Simulation summary

Within DFT-r2SCAN, orthorhombic PtPdSi₂ (space group #26) (-2% strain applied along the [001] axis) is found to have a longest distance from Pd to its first shell of neighbours of 2.935 Å and a mean transverse strain of 0.619 %.

vacancy-ordered double perovskite K₂SnBr₆ (space group #225) was studied in DFT-r2SCAN, where its volume equals 33 Å³/atom.

MnNiCl4 (space group Cmmm) was studied in DFT-PBE, where its largest spin moment on one atom equals 4.289 μB.

monoclinic SnCO₄ (space group #9) (+2% (001) biaxial strain) was studied in DFT-PBEsol, where its lattice constant a equals 8.123 Å, its lattice constant b equals 5.002 Å, its lattice constant c equals 7.653 Å, its density equals 4.384 g/cm³, its mean distance to the nearest neighbour equals 1.487 Å and its shortest distance from C to its first shell of neighbours equals 1.367 Å.

Within PET-OMat-S (machine-learned potential), a freestanding sheet of PbSb₂Te₄ is found to have a mean in-plane Young's modulus of the sheet of 55.03 N/m.

Experimentally, SiO2 (P3121) has a volume of 12.58 Å³/atom (diffraction). orthorhombic SiO₂ (space group #46) was studied in PBE+D3, where its volume equals 18 Å³/atom.

Within B3LYP, cubic ordered Sn₀.₃₇₅Si₀.₆₂₅ (space group #215) (-2.4% strain applied along the [111] axis) (remark: doubtful: the step to a band edge, which was taken from another method's bands, may not hold here) is found to have a theoretical band gap of 1.4 eV.

hexagonal LaRu₃Si₂ (space group #191) (+1.2% (0001) biaxial strain) was studied in DFT (LDA), where its density of states within about 0.2 eV of the Fermi level equals 0.892 states/eV per atom.

Within MACE-MPA-0 (machine-learned potential), orthorhombic Ca₂RuO₄ (space group #64) is found to have a formation energy of -2.3 eV/atom.

As measured, Si3N4 (amorphous) has an electron mass of 0.5 m_e (film, approximate value). alpha-Si3N4 (space group P31c) (+1.6% biaxial strain in the (11-20) plane) was studied in GFN1-xTB (tight binding), where its electron effective mass equals 0.89 m_e.

tetragonal TaTiAl₂ (space group #139) was studied in PET-OMat-S (machine-learned potential), where its bulk modulus equals 137 GPa.

hexagonal CrCuAs (space group #189) was studied in DFT-r2SCAN (remark: not the ground state; doubtful: it includes the strain energy of another functional's geometry), where its formation energy equals -0.1 eV/atom.